hybrid DFT (HSE06) gives AuBiW2O8 in I-4 a theoretical band gap of 3.2 eV.
LAK predicts that YZr₃N₄ in Pm3̄m has a theoretical band gap of 0.0 eV.
HSE12 predicts that Al3Ga2PAs4 in Imm2 has a theoretical band gap of 2.3 eV.
DD-r2SCANH predicts that open-framework Si (Si24) in Cmcm ((010) in-plane biaxial strain of -1%) has a theoretical band gap of 1.1 eV. In experiments on unstrained Si (Si24, orthorhombic, Cmcm), the band gap is 1.3 eV (direct, approximate value).
PBE0 gives Zn₂Zr₃O₈ in C2/m a theoretical band gap of 5.8 eV.
r2SCAN+rVV10+SOC predicts that CrB-type NiB has a theoretical band gap of 0.0 eV. Measurements on it find a band gap of 0 eV (metallic, no gap).
DFT-LDA gives ZrNiCu4 in F-43m a theoretical band gap of 0.0 eV.
hybrid DFT (HSE06) gives perovskite YRuO₃ (remark: doubtful) a theoretical band gap of 1.3 eV. In experiments on YRuO3 (Pnma), the band gap is 0.07 eV (temperature dependence of resistivity).